Compound & Space group & System & Theory & Remark & Result & expt. \\
\hline
SnGeBi4Te8 & C2/m & two-dimensional structure, thickness of 2 layers & LDA & - & electron affinity (EA) 4.6 eV & - \\
hafnium zirconium oxide (HfZrO4) & Pmmn & (010) surface, 7.1-Å-thick slab & HSE06@PBE & - & calculated direct band gap 5.471 eV & - \\
intermetallic MnAu2Al & Fm-3m & neutral Mn monovacancy, 32-atom supercell & PBE & - & average outward displacement of the defect's nearest neighbors -0.118 angstrom; largest displacement of a host atom 0.118 angstrom & - \\
gallium aluminum phosphide (GaAlP2) & R3m & - & PBE & - & cell volume per atom 21 Å³ per atom & - \\
Pt2Ti2GeSi & R3m & (11-20) surface, 6.2-Å-thick slab & AM05 & - & calculated bandgap 0.0 eV & - \\
intermetallic Ti2FeCo & P4/mmm & - & LDA & doubtful: it includes the strain energy of another functional's geometry & E_f -0.4 eV/atom & - \\
intermetallic Cu2Ag2In3Sn & Pmm2 & - & r2SCAN & doubtful: it includes the strain energy of another functional's geometry & E_f 0.1 eV/atom & - \\
Ge5Si & P3m1 & (11-20) surface, 8.1 Å thick hydrogen-passivated film & HSE06@PBE & - & calculated bandgap 1.6 eV & - \\
intermetallic LiAg2Ga & Fm-3m & (110) surface, 8.8-Å-thick slab & PBEsol & doubtful & density of states within about 0.2 eV of the Fermi energy 0.253 states/eV per atom & - \\
BiSb3Se6 & - & two-dimensional structure & HSE03 & - & ionisation energy 5.7 eV & - \\
SrCdSnH2 & P3m1 & (11-20) surface, 7.1 Å film & HSE06 & - & calculated bandgap 1.1 eV & - \\
intermetallic CrNi3 & I4/mmm & - & r2SCAN & not the ground state & density of states within about 0.2 eV of the Fermi energy 0.884 states/eV per atom; mean Fermi speed 2.651 10⁵ m/s; spin polarisation in the vicinity of the Fermi level 53.91 %; highest spin magnetic moment among all atomic sites 1.998 μB & - \\
IrTe2 & P-3m1 & (10-10) surface, 6.8 Å film & optB88-vdW & - & surface energy σ 0.7 J m-2 & - \\
α-Al & - & (001) surface, 8.0-Å-thick slab & LDA & - & surface energy σ 1.1 J m-2 & Al (Fm-3m): mean surface energy = 1.14 J/m² (in ultra high vacuum or helium) \\
cubic InP & F-43m & (110) surface, 16.9-Å-thick slab & PBE & - & electron affinity (EA) 4.3 eV & electron affinity = 4.4 eV ((110) face, derived from the photoelectric threshold) \\
intermetallic CoAl6 & I4/mmm & - & PBEsol & - & density of states within about 0.4 eV of the Fermi energy 0.435 states/eV per atom & - \\
TaSnS4 & P2/m & - & LDA & - & density of states within about 0.2 eV of the Fermi energy 0.398 states/eV per atom & - \\
YScAlN3 & Imm2 & - & HSEsol & - & calculated bandgap 1.6 eV & - \\
lead selenide (PbSe) & - & film with its surfaces parallel to the (001) planes, t ≈ 9 Å, outermost Pb atoms replaced with Ba & MS2 & - & electron affinity (EA) 2.3 eV & - \\
W4S3Te5 & Pm & - & r²SCAN+D3(BJ) & - & density of states within about 0.4 eV of the Fermi energy 0.229 states/eV per atom & - \\
NaGeI3 & P21/m & sheet, 1 layer & PBE+D3(BJ) & - & cleaving energy 0.3 J m-2 & - \\
wurtzite CdTe & - & (10-10) surface, 12.1-Å-thick slab & SevenNet-l3i5 (machine-learned potential) & - & surface energy σ 0.2 J m-2 & - \\
Bi & - & film with its surfaces parallel to the (11-20) planes, t ≈ 14 Å, outermost Bi atoms replaced with As & PBE & - & E_vac − EF 4.5 eV & - \\
ZrVSi4 & F222 & - & PBE & - & density of states within about 0.4 eV of the Fermi energy 0.341 states/eV per atom & - \\